With HSE, we obtain for tetragonal Pd$_{3}$Sc$_{2}$Mg (P4/mmm) (at 5 GPa) a calculated bandgap of 0.00 eV.
With SevenNet-l3i5 (machine-learned potential), we obtain for tetragonal VLi$_{2}$KO$_{4}$ (I-42m) an elastic stiffness c44 of 27.40 GPa, a polycrystalline Poisson's ratio ν (Hill average) of 0.276, a polycrystalline P-wave velocity of 5.720 km s⁻¹, a transverse sound velocity v$_{t}$ of the polycrystalline aggregate of 3.180 km s⁻¹ and a θ$_{D}$^el of 446.1 K.
With r²SCAN, we obtain for tetragonal In$_{6}$Zr$_{3}$HfMg$_{2}$ (I4mm) a theoretical density of 7.482 g/cm3, an average nearest-neighbor distance ⟨d$_{NN}$⟩ of 3.130 angstrom, a unit cell dimension a of 4.455 angstrom, a cell parameter along the c axis of 26.61 angstrom, a mean interatomic distance between hafnium and its 12 nearest neighbouring atoms of 3.135 angstrom and a mean interatomic distance between zirconium and its 12 nearest neighbouring atoms of 3.140 angstrom.
Calculations on hexagonal ordered Mg$_{0.25}$Cd$_{0.75}$B$_{2}$ (P6/mmm) with MACE-MPA-0 (machine-learned potential) yield an E$_{f}$ of 0.39 eV atom⁻¹.
Calculations on ScHf2Rh3 (P4/mmm) with r2SCAN+SOC yield a mean density of states in a window of roughly ±0.2 eV centred on E$_{F}$ of 0.741 states/eV per atom.
Calculations on cubic GaZnCaSr (F-43m) (on the lattice of SrCaMgGa) with r²SCAN yield a mean density of states in a window of roughly ±0.2 eV centred on E$_{F}$ of 0.617 states/eV per atom, an isotropically averaged Drude plasma energy of 4.927 eV and a ρ$_{0λ}$ averaged over transport directions of 14.69 10⁻¹⁶ Ω m².
Calculations on orthorhombic AgCuY$_{2}$Sr$_{2}$Se$_{6}$ (Amm2) with MACE-MPA-0 (machine-learned potential) yield a volume per atom of 25.5 Å^3/atom.
With HSE, we obtain for hexagonal MnSi$_{2}$ (P6$_{4}$22) (remark: doubtful: the run may have ended in a false, metastable or unconverged electronic or spin state) a volume per atom of 11.4 Å^3/atom.
With PBEsol+SOC, we obtain for tetragonal Au$_{3}$Pt (P4/mmm) a mean density of states in a window of roughly ±0.2 eV centred on E$_{F}$ of 0.478 states/eV per atom and a Fermi velocity averaged over the Fermi surface of 6.720 10⁵ m/s.
Calculations on tetragonal BiGa$_{2}$Sr (P4/mmm) (on the lattice of SrSn2Bi) with HSE (remark: doubtful) yield a Fermi velocity averaged over the Fermi surface of 6.840 10⁵ m/s.
Calculations on tetragonal ZnBa$_{4}$ (I4/mmm) with HSE yield a mean density of states in a window of roughly ±0.2 eV centred on E$_{F}$ of 1.218 states/eV per atom, a Voigt–Reuss–Hill shear modulus of 6.65 GPa, an E$_{Hill}$ of 16.48 GPa, an elastic stiffness c11 of 26.73 GPa, an elastic stiffness c12 of 1.63 GPa and an elastic stiffness c13 of 6.19 GPa.
With PET-OMat-S+D3(BJ) (machine-learned potential), we obtain for triclinic PtSe$_{2}$Br$_{6}$ (P-1) an E$_{f}$ of -0.42 eV atom⁻¹.
With HISS, we obtain for trigonal Au$_{9}$Pd$_{2}$Li (P-3m1) a volume per atom of 16.7 Å^3/atom.
With HSE, we obtain for AlCr$_{2}$B$_{2}$ MAB phase a mean density of states in a window of roughly ±0.4 eV centred on E$_{F}$ of 0.406 states/eV per atom.
With N12-SX, we obtain for SnHgS2 (P3m1) a calculated E$_{g}$ (direct) of 1.285 eV.
With r²SCAN, we obtain for rhombohedral B$_{12}$AsP (R3m) a calculated bandgap of 2.76 eV.
With DFT-LDA, we obtain for hexagonal MnCoGe (P63/mmc) (+0.8% biaxial strain in the (10-10) plane) a mean density of states in a window of roughly ±0.2 eV centred on E$_{F}$ of 0.883 states/eV per atom, a spin polarization around the Fermi energy of -26.26 % and a highest spin magnetic moment among all atomic sites of 2.781 μB. Measurements on MnCoGe (hexagonal Ni2In-type, P63/mmc) find an ordered moment of 2.4 μB (for Mn, NMR).
With GGA-PBEsol, we obtain for orthorhombic In$_{2}$SSe$_{2}$ (Imm2) a θ$_{D}$^el of 178.3 K.
Calculations on Cs2GeP2 (Ibam) (-3.6% biaxial strain in the (100) plane) with PET-MAD-S 1.6 (machine-learned potential) yield an E$_{strain}$ of 16.12 meV atom⁻¹ and an average of the two in-plane principal stresses (tension taken as positive) of -2.157 GPa.
Calculations on Cs2Rb3AgO2Te (Pmm2) with GAM (remark: doubtful) yield a static ε$_{r}$ of 8.7.
With r²SCAN, we obtain for NaZnSeH (R-3m) (+1.5% biaxial strain in the (11-20) plane, other dimensions held) a calculated E$_{g}$ (direct) of 2.669 eV.
Calculations on tetragonal Al$_{5}$CoW (P4/mmm) with PET-OMat-S (machine-learned potential) (remark: without LO-TO splitting) yield an ω$_{max}$(Γ) of 378 cm-1.
Calculations on MoZn2Al (P4/mmm) with HSE yield a lowest q = 0 optical phonon frequency ν$_{opt}$ (minus sign if imaginary) of 170.4 cm-1.
Calculations on BAl6Sb6As (R3m) with HSE (remark: doubtful: the gap is so narrow that the bands may be inverted) yield a direction-averaged hole mass m$_{h}$ (harmonic mean) of 0.169 m0.